Formula & Space group & Case & measured & Functional & Remark & Result \\
\hline
Se1 Te1 W1 & P6$_{3}$mc, #186 & vanadium substituting for tungsten, doped at 1 in 8, biaxially strained by -1.5% in the (0001) plane & - & PBE+D3(BJ) & - & theoretical width of the largest electronic gap close to E$_{F}$ 0.538 eV; theoretical occupied-unoccupied gap 0.000 eV \\
NaZnAs & P4/nmm & neutral O interstitial, 24-atom cell & - & DFT-LDA & - & theoretical width of the largest electronic gap close to E$_{F}$ 0.359 eV; theoretical occupied-unoccupied gap 0.359 eV \\
ordered Ga$_{1.5}$Al$_{0.5}$O$_{3}$ & R3, #146 & neutral gallium vacancy defect (site 3 of 3), 40 atoms per supercell & Ga1.5Al0.5O3 (alloy, monoclinic beta, C2/m): band gap = 5.15 eV (film, XPS energy loss onset) & PBE+D3(BJ) & - & theoretical width of the largest electronic gap close to E$_{F}$ 3.207 eV; theoretical occupied-unoccupied gap 0.092 eV \\
Ge2Si3 & C2/m & - & - & GGA-PBE & - & theoretical width of the largest electronic gap close to E$_{F}$ 0.503 eV; theoretical occupied-unoccupied gap 0.503 eV \\
ordered K$_{0.5}$Rb$_{0.5}$H & P4/mmm, #123 & oxygen substituting for hydrogen, 25% O doping & - & HSE & - & theoretical width of the largest electronic gap close to E$_{F}$ 4.420 eV; theoretical occupied-unoccupied gap 0.024 eV; net spin magnetisation per cell 1 Bohr magnetons; highest spin magnetic moment among all atomic sites 0.685 Bohr magnetons \\
CsKAgGaF6 & F-43m & - & - & GGA-PBE & - & theoretical width of the largest electronic gap close to E$_{F}$ 2.374 eV; theoretical occupied-unoccupied gap 2.374 eV \\
rock-salt BaTe & Fm-3m & neutral Ba vacancy, 32-atom cell & - & HSE & - & theoretical width of the largest electronic gap close to E$_{F}$ 1.946 eV; theoretical occupied-unoccupied gap 0.000 eV; net spin magnetisation per cell 2 Bohr magnetons; highest spin magnetic moment among all atomic sites 0.116 Bohr magnetons \\
ordered Mg$_{0.5}$Zn$_{0.5}$O & P3m1, #156 & aluminum substituting for zinc (site 3 of 4), 1/12 substitution & Mg0.5Zn0.5O (alloy, P63mc): band gap = 4.5 eV (film) & GGA-PBE & doubtful & theoretical width of the largest electronic gap close to E$_{F}$ 1.288 eV \\
Hf2 O16 Si4 Sn1 Zr1 & Immm, #71 & neutral silicon vacancy defect (site 2 of 2), 24 atoms per supercell & - & HSE06+D3(BJ)-ATM & - & theoretical width of the largest electronic gap close to E$_{F}$ 2.953 eV; theoretical occupied-unoccupied gap 0.673 eV; net spin magnetisation per cell 4 Bohr magnetons; highest spin magnetic moment among all atomic sites 1.026 Bohr magnetons \\
SiGe & P1 & In substituting for Si (site 5 of 5), 1 in 15 & Si0.5Ge0.5 (alloy, amorphous): optical gap = 1.43 eV (film, hydrogenated a-Si,Ge:H, about 50 at.% Ge, magnetron sputtered, Tauc plot) & AM05 & - & theoretical width of the largest electronic gap close to E$_{F}$ 0.327 eV; theoretical occupied-unoccupied gap 0.000 eV \\
B1 C2 N1 & Pmm2, #25 & - & B1 C2 N1 (phase not stated): band gap = 2.1 eV (indirect, high-resolution EELS) & PBEsol+D3 & - & theoretical width of the largest electronic gap close to E$_{F}$ 1.547 eV; theoretical occupied-unoccupied gap 1.547 eV \\
ordered Ge$_{1.5}$Sn$_{1.5}$N$_{4}$ & C2, #5 & - & - & GGA-PBEsol & - & theoretical width of the largest electronic gap close to E$_{F}$ 0.554 eV; theoretical occupied-unoccupied gap 0.554 eV \\